Q: What does PBE+D3(BJ) give for a sheet of Sb₂SeTe₂ (R3m) (3 layers)?
A: The energy of cleavage is 0.54 J/m^2.

Task: estimate the LDA result for ordered Si₀.₅Ge₁.₅N₂O (P1) (remark: doubtful: it includes the strain energy of another functional's geometry).
Answer: enthalpy of mixing ΔH_mix from the Cmc21 end members Si₂N₂O and Ge₂N₂O 1.562 meV per atom

Task: estimate the PBE+D3(BJ) result for antimony selenoiodide (Pnma).
Answer: cell parameter a 8.617 Å, b 4.109 Å and unit-cell edge length c 10.40 Å
As measured, it has a = 8.708, b = 4.131, c = 10.422 Å (on the paper's own axes).

Task: estimate the PBEsol+D3 result for strontium hydride bromide (P4/nmm).
Answer: mean atomic volume 20.3 Å^3/atom
When it is measured, the volume is 21.99 Å³/atom (diffraction).

Task: estimate the PBE result for Cl substituting for C (site 1 of 2) in Nb2TiC3 (C2/m) (1 in 15).
Answer: cell parameter a 5.502 Å, b 9.521 Å, unit-cell edge length c 3.173 Å, average distance from the impurity site to the 6 nearest atoms 2.490 Å and ΔV_atom/V_atom 3.592 %

Q: What does LDA give for ordered Mg₀.₅Cd₀.₅Cl₂ (C2/m)?
A: The electron effective mass is 0.41 m_0.

Q: What does RPBE give for a sheet of YLuCl₆?
A: The E_vac − E_CBM is 2.86 eV.

Task: estimate the r2SCAN result for In on the Ru site (InRu) in ruthenium ditelluride (Pa3̄) (12.5% In).
Answer: electronic density of states near the Fermi level (within about 0.4 eV) 0.291 states/eV per atom

Q: What does r2SCAN give for cubic ruthenium diselenide(001) surface (8.9 Å film)?
A: The E_vac − E_CBM is 4.31 eV.

Q: What does r2SCAN+rVV10 give for the (010) surface of GeZrO4 (Cmmm) (10.0 Å film)?
A: The E_vac − E_CBM is 6.02 eV.

Task: estimate the LDA result for ordered Ti₀.₅Zr₀.₅O₂ (Pc).
Answer: computed electronic band gap 2.81 eV
Experimentally, Ti0.5Zr0.5O2 (alloy, Pbcn) has a band gap of 3.65 eV (diffuse reflectance at room temperature).

Q: What does LDA give for the (11-20) surface of HfTaN2 (P-6m2) (9.0 Å film)?
A: The electron work function is 4.34 eV.